{"formula": "orthorhombic ordered Fe₂In₀.₅Al₀.₅B₂", "sg": "Cmmm", "xc": "DFT (PBEsol)", "remark": "not the ground state", "volume [Å³/atom]": 9.6}
{"formula": "InP", "xc": "DFT-LDA", "volume [Å³/atom]": 24.9, "experimental value": "volume = 25.03 Å³/atom (diffraction)"}
{"formula": "orthorhombic SiP2", "sg": "Pbam", "case": "+4.5% shear strain between [010] and [001]", "xc": "PBE+D3(BJ)", "mean electron effective mass [m_e]": 0.30}
{"formula": "rhombohedral ordered Sc₀.₅In₀.₅N", "sg": "R3̄m", "xc": "PET-OMat-S (machine-learned potential)", "volume [Å³/atom]": 12.3}
{"formula": "monoclinic AgZn₂InSe₄", "sg": "Pm", "xc": "DFT-LDA", "formation energy [eV/atom]": -0.46}
{"formula": "orthorhombic Ti₂SnO₆", "sg": "C222", "xc": "DFT (PBEsol)", "lowest optical phonon at the zone centre (negative if imaginary) [cm⁻¹]": -36.22}
{"formula": "monoclinic ordered Hf₀.₂₅Ti₀.₇₅Si", "sg": "Pm", "case": "biaxial ε∥ = -3%, (001) plane", "xc": "DFT (PBE)", "volume [Å³/atom]": 15.0}
{"formula": "tetragonal SrAl₂PbO₆", "sg": "P4/mmm", "xc": "PW91", "density of states within about 0.2 eV of the Fermi level [states/eV per atom]": 0.709}